Benchmark for HfV2Ga4 (I4/mmm)

Band gap. Measurements give 0 eV (a metal, no gap). Calculations give 0.00 eV with WC, 0.00 eV with DFT-LDA, 0.00 eV with r2SCAN meta-GGA, 0.00 eV with MS-PBEl, 0.00 eV with r²SCAN+D3(BJ)-ATM+SOC, 0.00 eV with PBEsol+DMFT, 0.00 eV with HSE03+SOC, 0.00 eV with vdW-DF3-opt1, 0.00 eV with DFT (PBEsol), 0.00 eV with HSEsol, 0.00 eV with HSE06 hybrid DFT, 0.00 eV with SG4, 0.00 eV with rSCAN and 0.00 eV with r²SCAN+SOC.